SCAN gives ordered AlP<sub>0.75</sub>As<sub>0.25</sub> (Amm2, orthorhombic) (-1.2% biaxial strain in the (001) plane) a computed widest gap near the Fermi level of 1.487 eV and a computed gap between filled and empty levels of 1.487 eV.

PET-OMat-S (machine-learned potential) gives Pt2Bi3P (P21) a volume of 23.8 Å³/atom.

PBE gives the (0001) surface of hcp Mg (P63/mmc) (20.6 Å film) a work function of 3.73 eV. Experiment gives it a work function of 3.84 eV (hcp, (0001) face).

LDA gives MgS (P6<sub>3</sub>mc, hexagonal) a formation energy of -1.52 eV/atom. In the lab, MgS (Fm-3m) shows a formation enthalpy of -346 kJ/mol (298.15 K).

PBE predicts that a 2D slab of Sn<sub>2</sub>GeTe<sub>6</sub> has a work function of 5.08 eV.

PBEsol gives MnFeRh<sub>2</sub> (Fm-3m, cubic) (remark: doubtful) a formation energy of -0.01 eV/atom.

PBE gives the (110) surface plane of chalcopyrite ZnGeAs<sub>2</sub> (4.1 Å thick layer) an ionization potential of 5.37 eV.

PBE gives the neutral F interstitial in ordered Sn<sub>0.5</sub>Ge<sub>0.5</sub>O<sub>2</sub> (Cmmm, orthorhombic) (24-site supercell) a net spin moment of the cell of 1 μB and a largest spin moment on one atom of 0.429 μB.

revPBE predicts that Sn substituting for Ga in Sc2GaAlO6 (R3) (1 in 4) (remark: doubtful: it includes the strain energy of another functional's geometry) has a substitution energy of 2.58 eV.

PBEsol gives ε-FeSi-type NiSi a lattice constant a of 4.469 Å, a density of 6.459 g/cm³, a mean distance to the nearest neighbour of 2.342 Å and a shortest distance between two atoms of 2.342 Å. Measurements on NiSi (B31 (MnP type), Pnma) find a density of 5.86 g/cm³.

PBE gives MnP-type WP (Pnma) a density of states within about 0.2 eV of the Fermi level of 0.415 states/eV per atom.

PBE gives the (010) surface plane of γ-Y<sub>2</sub>Si<sub>2</sub>O<sub>7</sub> (P2<sub>1</sub>/c, monoclinic) (10.8 Å thick layer) a computed band gap of 4.19 eV.

PBEsol gives the (010) surface plane of Ga<sub>2</sub>AlAs<sub>3</sub> (Imm2, orthorhombic) (12.1 Å thick layer) a surface energy of 0.67 J/m2.

PBE predicts that a 2D slab of CrNbSe<sub>4</sub> (Pmn2<sub>1</sub>, orthorhombic) (2-layer slab) has a density of states within about 0.2 eV of the Fermi level of 0.357 states/eV per atom, a spin polarisation near the Fermi level of 9.64 % and a largest spin moment on one atom of 2.879 μB.

r²SCAN predicts that a neutral Ag-site vacancy in RbAgF<sub>3</sub> (Pm-3m, cubic) (35-atom simulation cell, with respect to the elemental phases) has a formation energy of 2.09 eV.

r2SCAN+D3(BJ) predicts that AlGa3Sb4 (P3m1) (remark: doubtful: it includes the strain energy of another functional's geometry) has an energy of mixing from AlSb and GaSb in the P63mc structure of 1.808 meV/atom.

HSE06 predicts that B<sub>2</sub>NP (R3m, rhombohedral) has a computed smallest direct gap of 2.320 eV.

RPBE predicts that a S dopant on a F site in CaF<sub>2</sub> (Fm-3m, cubic) (1 out of 32) has a net spin moment of the cell of 1 μB and a largest spin moment on one atom of 0.583 μB.

PET-OMat-S (machine-learned potential) gives a Bi dopant on a Sn site in SnGe<sub>9</sub>Si<sub>2</sub> (P3m1, trigonal) (1 out of 4) a substitution energy of 0.72 eV.

r²SCAN gives a B dopant on a N site in rock-salt ZrN (1 out of 16) a lattice constant a of 4.605 Å, a mean distance from the doped site to its 6 nearest neighbours of 2.301 Å and a change in volume per atom of 1.244 %.

PBE predicts that the (0001) surface plane of α-Rh<sub>2</sub>O<sub>3</sub> (9.3 Å thick layer) has a surface energy of 1.19 J/m2.

PET-MAD-S 1.6 (machine-learned potential) gives the (010) surface of Li2LuBiS4 (C2/m) (5.8 Å film) a surface energy of 0.95 J/m2.

PBE gives TaCuS2 (P63mc) a lattice constant a of 3.376 Å and a lattice constant c of 13.34 Å.

PBE+D3(BJ) gives N substituting for C (site 1 of 2) in 4H-SiC (P63mc) (1 in 16) (remark: doubtful: it includes the strain energy of another functional's geometry) a substitution energy of -0.05 eV.